r2SCAN predicts that Ta₄SiS₂ in I4/mcm, no. 140 has a volume per atom of 16.6 Å³ per atom.
r2SCAN gives NaCa₂Nd₅Al₄O₁₆ in Pmm2, no. 25 a mass per unit volume of 5.94 g/cm³ and an energy relative to the most stable decomposition products of 21 meV atom⁻¹.
r2SCAN gives tantalum arsenide (TaAs) in P6₃/mmc, no. 194 a magnetization M of 0.00 μB per atom.
r2SCAN predicts that Ca₄HfC₉ in Im3̄m, no. 229 has a shear modulus G of 74 GPa and a Young modulus of 187 GPa.
Experimentally, ZnSb2O6 (P42/mnm) has a band gap of 3.31 eV (single crystal, 295 K, UV-vis absorption edge). HSE06 gives zinc antimonate (ZnSb₂O₆) in P4₂/mnm, no. 136 a computed bandgap energy of 2.85 eV.
r2SCAN+rVV10 gives CuReCl₄ in P6₃/mmc, no. 194 a magnetization M of 0.00 μB per atom.
r2SCAN+U gives CaCdMn11Al7Si11O44(AsO4) in P1 a mass per unit volume of 4.31 g/cm³ and an energy relative to the most stable decomposition products of 24 meV atom⁻¹.
r2SCAN predicts that Hf₃NiPt₂ in C2/c, no. 15 has a computed bandgap energy of 0.00 eV.
PBEsol gives Co₂Ni₃Pt₆ in I4/mmm, no. 139 a bulk modulus K of 255 GPa.
HSE06 predicts that Li₁₂Mg₅Zn₄S₁₅ in Imm2, no. 44 has a computed E_g^dir of 3.92 eV.
r2SCAN gives Rh₂Ag₃Zn₃ in Pmma, no. 51 a magnetization M of 0.00 μB per atom.
r2SCAN+rVV10 predicts that WMoS₄ in P6̄m2, no. 187 has a volume per atom of 18.1 Å³ per atom.
r2SCAN gives MgV₁₀Cu₇ in Amm2, no. 38 a bulk modulus K of 142 GPa.
r2SCAN+rVV10 gives Zr₂O₂SeS in P4/nmm, no. 129 a mass per unit volume of 5.88 g/cm³ and a cohesive energy of 6.66 eV atom⁻¹.
r2SCAN predicts that BaZr₂N₃ (0001) in P3̄m1, no. 164 has a workfunction of 2.79 eV.
r2SCAN+rVV10 predicts that Cs₂Ca₆Au₂PbSb₃ in P4mm, no. 99 has an E_form of -0.86 eV atom⁻¹.
r2SCAN gives Zr₃AlO in Cmcm, no. 63 a mass per unit volume of 6.10 g/cm³, an energy relative to the most stable decomposition products of 3 meV atom⁻¹, a cohesive energy of 6.12 eV atom⁻¹ and a total density of states (TDOS) at E_F of 0.48 per eV per atom.
derived from HSE06, and from the study of self-trapping (r2SCAN, with the carrier's self-interaction removed), with any spin-orbit correction predicts that LiSrBiMoO₆ in P2₁/m, no. 11 has a computed E_g (incl. any SOC shift) − small electron polaron level depth of 1.52 eV.
r2SCAN gives CaIn₂I₄ in Pnma, no. 62 a volume per atom of 40.0 Å³ per atom.
r2SCAN gives Sc₃TiC₂ in P4̄m2, no. 115 a maximum local magnetic moment of 0.23 μB, a μ_0M of 0.00 T, an absolute DOS spin polarization at E_F of 0.00 % and a lowest energy among non-FM spin configurations, referenced to FM of -9 meV per magnetic atom.
In the lab, PbSnO3 (phase not stated) shows a density of 8.1 g/cm³. r2SCAN predicts that lead metastannate (PbSnO₃) in R3̄, no. 148 has a mass per unit volume of 7.13 g/cm³, an energy relative to the most stable decomposition products of 20 meV atom⁻¹ and a cohesive energy of 4.54 eV atom⁻¹.
r2SCAN gives Y₄Hf₅N₁₀ in P2/m, no. 10 an E_form of -1.92 eV atom⁻¹.
the study of doping limits (r2SCAN, against HSE06's band edges) gives Sr₂CuScO₃Se in P4/nmm, no. 129 an n-type doping limit (E_CBM − E_F) of 2.10 eV.
r2SCAN predicts that Ta₅Ag (100) in Cmmm, no. 65 has an E_surf of 2.37 J/m2.